{"compound": "TaMnFeGe", "space_group": "F-43m, cubic", "method": "r2SCAN", "bulk/shear modulus ratio": 1.83, "longitudinal speed of sound [km s⁻¹]": 6.04, "shear-wave speed c_s [km s⁻¹]": 3.39, "v_m [km s⁻¹]": 3.78, "Debye temperature [K]": 482, "lower limit of lattice thermal conductivity [W/(m·K)]": 1.3}
{"compound": "LaCr(PO4)2", "space_group": "P-3", "method": "r2SCAN+U", "bulk/shear modulus ratio": 1.20, "longitudinal speed of sound [km s⁻¹]": 5.88, "shear-wave speed c_s [km s⁻¹]": 3.70, "v_m [km s⁻¹]": 4.07, "Debye temperature [K]": 530, "lower limit of lattice thermal conductivity [W/(m·K)]": 1.4}
{"compound": "Sc6AsP2Te3", "space_group": "C2/m, monoclinic", "method": "r2SCAN", "remark": "metallic, and in good metals electrons carry most of the heat", "bulk/shear modulus ratio": 1.48, "longitudinal speed of sound [km s⁻¹]": 5.62, "shear-wave speed c_s [km s⁻¹]": 3.35, "v_m [km s⁻¹]": 3.70, "Debye temperature [K]": 392, "lower limit of lattice thermal conductivity [W/(m·K)]": 0.87}
{"compound": "Nb2PdSn", "space_group": "P21/m, monoclinic", "method": "r2SCAN", "remark": "metallic, and in good metals electrons carry most of the heat", "bulk/shear modulus ratio": 2.96, "longitudinal speed of sound [km s⁻¹]": 4.70, "shear-wave speed c_s [km s⁻¹]": 2.27, "v_m [km s⁻¹]": 2.55, "Debye temperature [K]": 289, "lower limit of lattice thermal conductivity [W/(m·K)]": 0.74}
{"compound": "Ca3La3Si4", "space_group": "Amm2, orthorhombic", "method": "r2SCAN", "remark": "metallic, and in good metals electrons carry most of the heat", "bulk/shear modulus ratio": 1.33, "longitudinal speed of sound [km s⁻¹]": 5.25, "shear-wave speed c_s [km s⁻¹]": 3.21, "v_m [km s⁻¹]": 3.55, "Debye temperature [K]": 351, "lower limit of lattice thermal conductivity [W/(m·K)]": 0.72}
{"compound": "In2Se3", "space_group": "Imm2, orthorhombic", "method": "r2SCAN+rVV10", "bulk/shear modulus ratio": 1.98, "longitudinal speed of sound [km s⁻¹]": 3.02, "shear-wave speed c_s [km s⁻¹]": 1.66, "v_m [km s⁻¹]": 1.85, "Debye temperature [K]": 179, "lower limit of lattice thermal conductivity [W/(m·K)]": 0.37}
{"compound": "Sr2CuIn8", "space_group": "P4/mmm, tetragonal", "method": "r2SCAN", "remark": "metallic, and in good metals electrons carry most of the heat", "bulk/shear modulus ratio": 2.12, "longitudinal speed of sound [km s⁻¹]": 3.22, "shear-wave speed c_s [km s⁻¹]": 1.73, "v_m [km s⁻¹]": 1.93, "Debye temperature [K]": 194, "lower limit of lattice thermal conductivity [W/(m·K)]": 0.42}
{"compound": "spinel Y2MgS4", "method": "r2SCAN", "bulk/shear modulus ratio": 2.50, "longitudinal speed of sound [km s⁻¹]": 5.67, "shear-wave speed c_s [km s⁻¹]": 2.90, "v_m [km s⁻¹]": 3.25, "Debye temperature [K]": 332, "lower limit of lattice thermal conductivity [W/(m·K)]": 0.75}
{"compound": "V6Zn", "space_group": "R-3, rhombohedral", "method": "r2SCAN", "remark": "metallic, and in good metals electrons carry most of the heat", "bulk/shear modulus ratio": 2.45, "longitudinal speed of sound [km s⁻¹]": 5.74, "shear-wave speed c_s [km s⁻¹]": 2.95, "v_m [km s⁻¹]": 3.30, "Debye temperature [K]": 413, "lower limit of lattice thermal conductivity [W/(m·K)]": 1.1}
{"compound": "Sc6Fe2Au", "space_group": "Immm, orthorhombic", "method": "r2SCAN", "remark": "metallic, and in good metals electrons carry most of the heat", "bulk/shear modulus ratio": 2.26, "longitudinal speed of sound [km s⁻¹]": 4.72, "shear-wave speed c_s [km s⁻¹]": 2.49, "v_m [km s⁻¹]": 2.78, "Debye temperature [K]": 305, "lower limit of lattice thermal conductivity [W/(m·K)]": 0.73}
{"compound": "Ti5In2", "space_group": "C2/m, monoclinic", "method": "r2SCAN", "remark": "metallic, and in good metals electrons carry most of the heat", "bulk/shear modulus ratio": 2.23, "longitudinal speed of sound [km s⁻¹]": 5.21, "shear-wave speed c_s [km s⁻¹]": 2.76, "v_m [km s⁻¹]": 3.08, "Debye temperature [K]": 347, "lower limit of lattice thermal conductivity [W/(m·K)]": 0.85}
{"compound": "WPtAu", "space_group": "P4/nmm, tetragonal", "method": "r2SCAN", "remark": "metallic, and in good metals electrons carry most of the heat", "bulk/shear modulus ratio": 3.92, "longitudinal speed of sound [km s⁻¹]": 3.89, "shear-wave speed c_s [km s⁻¹]": 1.70, "v_m [km s⁻¹]": 1.92, "Debye temperature [K]": 226, "lower limit of lattice thermal conductivity [W/(m·K)]": 0.63}
{"compound": "MnRh4CuGa2", "space_group": "P4/mmm", "method": "r2SCAN", "remark": "metallic, and in good metals electrons carry most of the heat", "bulk/shear modulus ratio": 2.40, "longitudinal speed of sound [km s⁻¹]": 5.56, "shear-wave speed c_s [km s⁻¹]": 2.87, "v_m [km s⁻¹]": 3.22, "Debye temperature [K]": 404, "lower limit of lattice thermal conductivity [W/(m·K)]": 1.1}
{"compound": "9R-BaMnO3", "method": "r2SCAN+U", "bulk/shear modulus ratio": 1.74, "longitudinal speed of sound [km s⁻¹]": 5.81, "shear-wave speed c_s [km s⁻¹]": 3.32, "v_m [km s⁻¹]": 3.69, "Debye temperature [K]": 467, "lower limit of lattice thermal conductivity [W/(m·K)]": 1.3, "experiment": "BaMnO3 (15R hexagonal perovskite, R-3m): Debye temperature = 358 K (ceramic, calorimetric, relaxation calorimetry)"}
{"compound": "Ba2Au6ZnSn", "space_group": "C2/m, monoclinic", "method": "r2SCAN", "remark": "metallic, and in good metals electrons carry most of the heat", "bulk/shear modulus ratio": 3.87, "longitudinal speed of sound [km s⁻¹]": 2.78, "shear-wave speed c_s [km s⁻¹]": 1.22, "v_m [km s⁻¹]": 1.38, "Debye temperature [K]": 138, "lower limit of lattice thermal conductivity [W/(m·K)]": 0.33}
{"compound": "Sr2Rh", "space_group": "Fm-3m", "method": "r2SCAN", "remark": "metallic, and in good metals electrons carry most of the heat", "bulk/shear modulus ratio": 2.77, "longitudinal speed of sound [km s⁻¹]": 3.23, "shear-wave speed c_s [km s⁻¹]": 1.59, "v_m [km s⁻¹]": 1.79, "Debye temperature [K]": 167, "lower limit of lattice thermal conductivity [W/(m·K)]": 0.35}